Computed values

Q: What does DFT (LDA) give for BaBiO2Cl (Cmcm) (-1% biaxial strain in the (001) plane)?
A: The lattice parameter a is 5.724 angstrom, the b-axis length is 12.43 angstrom, the unit cell dimension c is 5.654 angstrom, the crystallographic density D<sub>x</sub> is 6.834 g cm⁻³, the average nearest-neighbour interatomic distance is 2.466 angstrom and the minimum first-shell distance around O is 2.175 angstrom.
When BaBiO2Cl (Cmcm) is measured, a = 5.88, b = 12.945, c = 5.677 Å (single crystal, single-crystal X-ray diffraction, on the paper's own axes).

Task: estimate the DFT-HSE06 result for ordered Hf<sub>0.25</sub>Ti<sub>0.25</sub>Zr<sub>0.5</sub>O<sub>2</sub> (I-42m).
Answer: calculated min. direct gap 5.176 eV

Task: estimate the SevenNet-0 (machine-learned potential) result for GeBiSbS<sub>4</sub> (I-4m2).
Answer: wavenumber of the lowest-lying optical phonon at the Brillouin zone centre (negative if imaginary) -172.2 cm-1

Q: What does DFT-PBEsol give for Ni<sub>2</sub>In (P6<sub>3</sub>/mmc) (lattice parameters set to Cu<sub>2</sub>In values) (remark: doubtful)?
A: The density of states within about 0.2 eV of the Fermi energy is 0.811 states/eV per atom.

Task: estimate the rigid-ion Morse (force field) result for ordered Mg<sub>0.5</sub>Zn<sub>0.5</sub>O (P3m1) (P3m1 chemical order, 38% hetero-pairs).
Answer: energy per atom referenced to the P3m1-ordered phase with 25% unlike pairs -0.116 meV per atom

Task: estimate the DFT-PBEsol result for TiNb3Ru8Al4 (R-3m) (+1.2% biaxial strain in the (0001) plane).
Answer: volume per atom 14.4 Å³ per atom

Q: What does DFT-PBE give for Hf<sub>4</sub>Al<sub>2</sub>CN (P-3m1) (+1.5% biaxial strain parallel to (0001))?
A: The density of states within about 0.2 eV of the Fermi energy is 0.346 states/eV per atom.

Task: estimate the DFT-PBEsol result for MoN (P63mc).
Answer: lattice parameter a 2.935 angstrom, unit cell dimension c 6.196 angstrom, crystallographic density D<sub>x</sub> 7.903 g cm⁻³ and average nearest-neighbour interatomic distance 1.969 angstrom
In experiments on MoN (hexagonal), the density is 9.18 g/cm³ (theoretical density).

Q: What does PBE+U give for Li3IrMn2O6 (C2/m)?
A: The maximum atom-resolved spin moment is 4.170 μ_B.

Task: estimate the B3LYP result for ordered Na<sub>0.5</sub>Li<sub>0.5</sub>C (Imm2).
Answer: calculated min. direct gap 5.353 eV

Q: What does SevenNet-l3i5 (machine-learned potential) give for Ni<sub>3</sub>ISn<sub>2</sub>N (R3m) (remark: doubtful: it relaxed to a cell whose proportions differ from the given one's by over 8%)?
A: The volume per atom is 17.9 Å³ per atom.

Task: estimate the DFT-r2SCAN result for δ′-NbN (P63/mmc).
Answer: volume per atom 10.9 Å³ per atom
In the lab, it shows a volume of 10.55 Å³/atom (diffraction).

Task: estimate the DFT-PBE result for TiSiC2 (P63mc) (+3% uniaxial strain along [0001]).
Answer: average transverse strain -0.578 %

Q: What does DFT (LDA) give for RbCuInN<sub>2</sub> (P-4m2)?
A: The volume per atom is 18.9 Å³ per atom.

Q: What does PW91 give for ordered BaZr<sub>0.5</sub>Ti<sub>0.5</sub>O<sub>3</sub> (P4/mmm) (at 2 GPa)?
A: The volume per atom is 14.0 Å³ per atom.

Q: What does rigid-ion Morse (force field) give for ScAlO<sub>3</sub> (C2/m) (ε<sub>biax</sub> = +1.5% in the (001) plane, all other strains zero)?
A: The strain energy E<sub>s</sub> is 6.711 meV per atom and the avg. in-plane stress (+ = tension) is 6.616 GPa.

Q: What does MACE-MPA-0 (machine-learned potential) give for TaZrCN (Pmm2) (at 4 GPa)?
A: The volume per atom is 11.8 Å³ per atom.

Task: estimate the PET-OMat-S (machine-learned potential) result for tetragonal perovskite BaTiO<sub>3</sub> (strained +3.6% in shear between [110] and [001]) (remark: doubtful: the cells may differ in a second way, such as a distortion that only some of them made, so their differences needn't come from the stated change).
Answer: strain energy E<sub>s</sub> 1.906 meV per atom and shear stress 2.639 GPa

Q: What does DFT-r2SCAN give for MgHgF3 (Pm-3m)?
A: The density of states within about 0.2 eV of the Fermi energy is 0.426 states/eV per atom.

Task: estimate the revTPSS result for YAlSe<sub>3</sub> (P6<sub>3</sub>/mmc) (remark: doubtful: it includes the strain energy of another functional's geometry).
Answer: ΔE<sub>f</sub> -1.30 eV/atom

Q: What does DFT-PBEsol give for Al<sub>4</sub>AsN<sub>3</sub> (P-43m)?
A: The volume per atom is 13.0 Å³ per atom.

Task: estimate the PBE+D3(BJ) result for HfZr<sub>2</sub>Se<sub>6</sub> (C2/m).
Answer: ΔE<sub>f</sub> -1.34 eV/atom

Q: What does DFT-PBEsol give for Gd2AuSn4 (P-4m2) (-2.4% uniaxial strain along [100])?
A: The volume per atom is 25.3 Å³ per atom.

Q: What does DFT-PBEsol give for TiTa (Cmmm) (-0.8% axial strain in the [100] direction)?
A: The density of states at the Fermi energy is 1.708 states/eV per atom, the average v<sub>F</sub> is 3.728 10⁵ m/s, the strain energy E<sub>s</sub> is 0.228 meV per atom and the uniaxial stress (+ tensile, − compressive) is -0.724 GPa.

Task: estimate the DFT (LDA) result for 2H-SiC (-1% axial strain in the [1-100] direction).
Answer: strain energy E<sub>s</sub> 1.591 meV per atom and uniaxial stress (+ tensile, − compressive) -4.941 GPa

Q: What does DFT-PBE give for LiC (Immm) (+2% biaxial strain in the (001) plane)?
A: The strain energy E<sub>s</sub> is 3.487 meV per atom and the avg. in-plane stress (+ = tension) is 2.302 GPa.

Task: estimate the PBEsol+D3(BJ) result for InGaSeTe (P-6m2).
Answer: volume per atom 27.8 Å³ per atom

Q: What does PET-OMat-S (machine-learned potential) give for Ag<sub>3</sub>Sb (Pm-3m) (at 5 GPa)?
A: The volume per atom is 18.6 Å³ per atom.
In the lab, Ag3Sb (Pmm2) at ambient pressure shows a volume of 18.93 Å³/atom (diffraction).

Q: What does DFT-PBEsol give for Ni4SiGe3 (Pm) (+2% biaxial strain in the (100) plane)?
A: The volume per atom is 13.1 Å³ per atom.

Q: What does DFT-PBEsol give for cubic TiC (+1% axial strain in the [001] direction)?
A: The wavenumber of the lowest-lying optical phonon at the Brillouin zone centre (negative if imaginary) is 515.3 cm-1.

Q: What does PBE+D3(BJ) give for CuBiSbCl (P3m1)?
A: The crystallographic density D<sub>x</sub> is 6.067 g cm⁻³, the average nearest-neighbour interatomic distance is 2.561 angstrom, the lattice parameter a is 4.022 angstrom, the unit cell dimension c is 8.396 angstrom and the mean distance between the Sb site and its first-shell neighbors is 2.540 angstrom.

Q: What does DFT-PBEsol give for CdSnO<sub>3</sub> (R32) (+3% biaxial strain parallel to (0001)) (remark: without LO-TO splitting)?
A: The top zone-centre optical mode is 583 cm-1.